compound & space group & theory & atomic volume [Å³/atom] & measured \\
\hline
CoNi$_2$Al$_4$ & C2/m & DFT (r2SCAN) & 12 & - \\
Hf$_3$TaFe$_4$ & P4/mmm & DFT-PBEsol & 15 & - \\
BiSbS$_3$ & C2/m & rev-vdW-DF2 & 25 & - \\
CuAs$_2$Se & P3m1 & r2SCAN+D3(BJ) & 21 & - \\
Rb$_2$CaZn$_2$Se$_2$S$_2$ & Cm & DFT (LDA) & 25 & - \\
Pd$_2$Pt & P$\bar{1}$ & DFT (r2SCAN) & 15 & - \\
manganese(II) oxide & P4$_2$/mmc & DFT (r2SCAN) & 12 & MnO (Fm-3m): volume 10.97 Å³/atom (diffraction) \\
Bi$_4$Te$_4$SO & P2/m & SevenNet-l3i5+D3(BJ) (machine-learned potential) & 28 & - \\
TaNbCoSi$_2$ & Imm2 & hybrid DFT (HSE06) & 14 & - \\
Sn2Sb3O10 & C2/m & DFT (r2SCAN) & 13 & - \\
GdY$_3$Cu$_2$O$_8$ & Amm2 & MACE-MPA-0 (machine-learned potential) & 13 & - \\
Sr4Pb4S4TeSe3 & R3m & MACE-MPA-0 (machine-learned potential) & 30 & - \\